- AlGa3P3As [Cm]: r2SCAN volume 20.9 Å³ per atom
- γ-TiFeH2 [Cmmm]: PBEsol (remark: doubtful) formation energy -0.40 eV per atom
- ordered Pt2Ge0.25Si0.75 [P2/m]: rSCAN density of states within about 0.4 eV of the Fermi level 0.245 states/eV per atom
- TaNbCN [R3m]: LDA (VWN) calculated band gap 0.00 eV
- SnO (tin oxide), 2D form: PBEsol lattice constant a 3.769 Å, mean distance to the nearest neighbour 2.221 Å, height between the outermost atoms 2.351 Å
- ZnGeN2 [R3m]: PBE volume 12.1 Å³ per atom; vs measured: ZnGeN2 (Pna21): volume = 11.40 Å³/atom (diffraction)
- chalcopyrite ZnSiAs2, constrained to the ZnGeAs2 lattice: PET-OMAD-S (machine-learned potential) shear modulus (Hill average) 42.48 GPa, Young's modulus (Hill average) 102.5 GPa, elastic constant C11 97.28 GPa, elastic constant C12 38.31 GPa, elastic constant C13 38.61 GPa, elastic constant C33 98.65 GPa
- Ba2FeVO6 (barium iron vanadium oxide) [Pmm2], -4.5% biaxial (100) strain at constant perpendicular cell length: PET-OMat-S (machine-learned potential) energy relative to the unstrained cell 45.86 meV/atom, mean in-plane stress, positive in tension -13.95 GPa
- Pb3ZrHf2O9 (lead zirconium hafnium oxide) [Cmm2]: PBE+rVV10L electron effective mass 0.33 electron masses
- HfZrTiO6 (hafnium zirconium titanium oxide) [Imm2]: PBE formation energy -3.13 eV per atom
- ordered Ge0.75Si0.25 [R3m]: TPSS volume 22.8 Å³ per atom
- Cd5Ge3H [I4/mcm]: PBE+D3(BJ) formation energy 0.23 eV per atom
- intermetallic MnFeCo3Ni3 [P-4m2]: PBEsol density of states within about 0.2 eV of the Fermi level 1.163 states/eV per atom, largest spin moment on one atom 2.753 μB
- AgI [Fm-3m]: PBE+D3 shear modulus (Hill average) 12.02 GPa, Young's modulus (Hill average) 32.72 GPa, elastic constant C11 61.45 GPa, elastic constant C12 28.37 GPa, elastic constant C44 9.68 GPa; vs measured: AgI (wurtzite, P63mc): shear modulus = 4.39 GPa (298 K, Hill average of measured single-crystal constants, ultrasonic pulse); AgI (β, P63mc): Young's modulus = 12 GPa
- SnSSe [P2_1/m]: MACE-MPA-0 (machine-learned potential) (remark: doubtful: it includes the strain energy of another functional's geometry) formation energy -0.35 eV per atom
- LaB6 [Pm-3m], on the lattice of CaB6: PBE Poisson's ratio (Hill average) 0.203, longitudinal speed of sound in a polycrystal 8.621 km/s, transverse speed of sound in a polycrystal 5.261 km/s, elastic Debye temperature 797.7 K; vs measured: unstrained LaB6 (Pm-3m): Poisson's ratio = 0.2, Debye temperature = 468 K (from resistivity below 300 K, all phonon modes considered)